Computed values

crystal & symmetry & system & experiment & functional & remark & result \\
\hline
TiCaO$_{3}$ & R-3, no. 148 & - & TiCaO3 (Pnma): volume = 11.18 Å³/atom (diffraction) & DFT (PBE) & - & cell volume per atom 12.4 Å3/atom \\
alpha-quartz BeF2 & P3121 & - & BeF2 (amorphous, glass): density = 1.99 g/cm³; BeF2 (cristobalite): cohesive energy = 4.94 eV per atom & DFT (PBE) & - & D$_{calc}$ 2.17 g cm⁻³; cohesive energy 5.27 eV/atom \\
GaGdCs$_{2}$O$_{4}$ & I-4, no. 82 & - & - & r2SCAN meta-GGA & - & formation energy per atom -2.36 eV/atom \\
SnTlLiF$_{6}$ & P312, no. 149 & - & - & r2SCAN+rVV10 & - & formation energy per atom -2.72 eV/atom \\
SnCuY & P3m1, no. 156 & - & - & r2SCAN meta-GGA & - & formation energy per atom -0.62 eV/atom \\
BiAgCs$_{2}$I$_{6}$ & I4/m, no. 87 & - & - & r2SCAN meta-GGA & - & cell volume per atom 44.3 Å3/atom \\
NiMn$_{2}$Li$_{3}$P$_{3}$ & P4/nmm, no. 129 & - & - & r2SCAN meta-GGA & - & D$_{calc}$ 3.47 g cm⁻³; decomposition energy ΔE$_{d}$ (compound minus competing phases) 27 meV/atom; cohesive energy 3.61 eV/atom; electronic density of states at the Fermi level N(E$_{F}$) 0.17 per eV per atom \\
CuKO & Cmcm, no. 63 & - & - & DFT (PBE) & - & computed direct band gap 1.22 eV \\
Pt$_{3}$KBr$_{7}$ & R3, no. 146 & - & - & r2SCAN+rVV10 & - & cell volume per atom 27.2 Å3/atom \\
Mg$_{2}$BaN$_{2}$ & P-3m1, no. 164 & - & - & DFT (PBE) & - & cell volume per atom 16.0 Å3/atom \\
VAg$_{2}$LiO$_{4}$ & I-4, no. 82 & - & - & r2SCAN meta-GGA & - & cell volume per atom 13.1 Å3/atom \\
TlCs$_{2}$Sb$_{3}$ & P6$_{3}$/mmc, no. 194 & - & - & DFT (PBEsol) & - & magnetic moment 0.00 μ_B/atom \\
AsHCl2 & P212121 & - & - & r2SCAN+D4 & - & magnetic moment 0.00 μ_B/atom \\
CNBr$_{3}$ & Pnma, no. 62 & - & - & r2SCAN+D4 & - & cell volume per atom 27.8 Å3/atom \\
CuSiO$_{2}$F$_{2}$ & P2$_{1}$/m, no. 11 & - & - & r2SCAN+rVV10 & the magnetic order is undecided & largest atom-resolved magnetic moment 0.73 Bohr magnetons; μ$_{0M}$ 0.16 T; E(lowest non-FM order) − E(FM) 0.0 meV per magnetic atom \\
CoMnP$_{2}$ & Pmc2$_{1}$, no. 26 & - & - & r2SCAN meta-GGA & - & cell volume per atom 11.7 Å3/atom \\
Cr$_{2}$S$_{2}$Cl & Pnma, no. 62 & - & - & r2SCAN+rVV10 & - & cell volume per atom 18.4 Å3/atom \\
C$_{2}$H$_{4}$O$_{2}$Se & P-1, no. 2 & - & - & r2SCAN+D4 & - & magnetic moment 0.00 μ_B/atom \\
vacancy-ordered double perovskite ZrCs$_{2}$Cl$_{6}$ & - & - & density = 3.33 g/cm³ (cubic) & r2SCAN+rVV10 & - & D$_{calc}$ 3.45 g cm⁻³; decomposition energy ΔE$_{d}$ (compound minus competing phases) -161 meV/atom; cohesive energy 4.11 eV/atom \\
HgAg$_{2}$Cl$_{6}$ & I4$_{1}$/amd, no. 141 & - & - & r2SCAN+rVV10 & - & cell volume per atom 31.3 Å3/atom \\
BaThO3 & Pnma & - & BaThO3 (Pm-3m): volume = 17.98 Å³/atom (diffraction) & r2SCAN meta-GGA & - & cell volume per atom 17.2 Å3/atom \\
BeB5P3 & P3m1 & - & - & DFT (PBE) & - & G 152 GPa; tensile modulus 348 GPa \\
InLuRb$_{2}$Br$_{6}$ & Pc, no. 7 & - & - & r2SCAN+rVV10 & - & magnetic moment 0.00 μ_B/atom \\
LiMn2Zn2P3 & Imm2 & - & - & r2SCAN+rVV10 & - & formation energy per atom -0.51 eV/atom \\
CsSrScBr6 & I-4 & - & - & r2SCAN+rVV10 & - & magnetic moment 0.00 μ_B/atom \\
(C$_{8}$H$_{12}$N$_{2}$)(Br$_{2}$) & Immm, no. 71 & - & - & r2SCAN+D4 & - & magnetic moment 0.00 μ_B/atom \\
Cs2CdMnCl6 & P4/mmm & - & - & HSE06 hybrid DFT & - & lowering of the HSE06 energy gap when all spins are set parallel 0.58 eV; FM-state bandgap (HSE06) 2.80 eV \\
NbTlO$_{4}$ & P2/c, no. 13 & - & - & an optimally tuned hybrid (PBE-based) & - & optimally tuned short-range exact-exchange fraction 19.7 %; Wannier function spread (tuning orbital) 1.10 Å² \\
scheelite-type CsTcO4 & I41/a & - & - & r2SCAN meta-GGA & - & magnetic moment 0.00 μ_B/atom \\
CdC$_{2}$N$_{2}$ & C2/m, no. 12 & - & - & r2SCAN, on the structure from r2SCAN, of the electrons alone, at long wavelengths & - & r2SCAN refractive index 1.605; r2SCAN birefringence 0.331 \\
SnRhCo$_{2}$ & F-43m, no. 216 & compare: mixture & - & DFT (PBEsol) & - & PBEsol equilibrium volume 13.38 Å3/atom; formation energy calculated with the PBEsol functional -0.054 eV/atom; largest atomic magnetic moment calculated with the PBEsol functional 1.55 Bohr magnetons \\
Al$_{3}$Ir$_{5}$Ni$_{3}$Si$_{5}$ & P1, no. 1 & - & - & r2SCAN meta-GGA & - & formation energy per atom -0.70 eV/atom \\